HSEsol predicts that 1T-TaS2 (remark: doubtful: it includes the strain energy of another functional's geometry) has an energy relative to the Fmm2 structure of 31.21 meV/atom. r2SCAN gives MnFe2PtNi2 intermetallic (space group Pmmm, orthorhombic) a net moment of 1.87 μB per atom. PET-MAD-S 1.6+D3(BJ) (machine-learned potential) predicts that the cesium potassium chloride CsK2Cl3 (space group P-3m1, trigonal) has a bulk modulus of 18 GPa. PBEsol predicts that ordered Sc0.2Al0.8N (space group Immm, orthorhombic) (-2.4% isotropic strain within the (001) plane) has a computed smallest direct gap of 1.615 eV. As measured, Sc0.2Al0.8N (wurtzite, P63mc) has a band gap of 5.4 eV (film, optical absorption). PBEsol+DMFT gives MnGeO2 (space group Cmc21, orthorhombic) (+1% isotropic strain within the (010) plane) a largest lasting moment of a d shell in the paramagnet of 4.778 μB and a largest instantaneous moment of a d shell of 4.801 μB. r2SCAN+D3(BJ) gives SeOF2 (space group Pca21) an energy of formation of -1.46 eV per atom. PET-OMat-S (machine-learned potential) predicts that NbV4Rh intermetallic (space group F-43m, cubic) has a shear modulus (Hill average) of 60.60 GPa, a Young's modulus (Hill average) of 163.7 GPa, an elastic constant C11 of 249.5 GPa, an elastic constant C12 of 149.6 GPa, an elastic constant C44 of 68.94 GPa and a Poisson's ratio (Hill average) of 0.351. SevenNet-l3i5 (machine-learned potential) predicts that the lanthanum rhodium platinum silicide LaRhPtSi2 (space group P4/nmm, tetragonal) (remark: without LO-TO splitting) has a top optical phonon of 330 cm⁻¹. MACE-MPA-0 (machine-learned potential) gives SrEu4Mg intermetallic (space group P4/mmm, tetragonal) (remark: without LO-TO splitting) a top optical phonon of 162 cm⁻¹. mBEEF predicts that the lead mercury telluride PbHg2Te3 (space group P-3m1, trigonal) has a density of states within about 0.2 eV of the Fermi level of 0.336 states/eV per atom. LDA predicts that IrIn4 intermetallic (space group Im-3m, cubic) has a computed band gap of 0.00 eV. PBEsol+SOC predicts that tetrataenite (FeNi) ([001] axis strained by +2.4%, remaining dimensions unchanged) has a net moment of 1.60 μB per atom. In the lab, unstrained FeNi (alloy, Fm-3m) shows a saturation moment per atom of 1.64 μB (magnetic induction).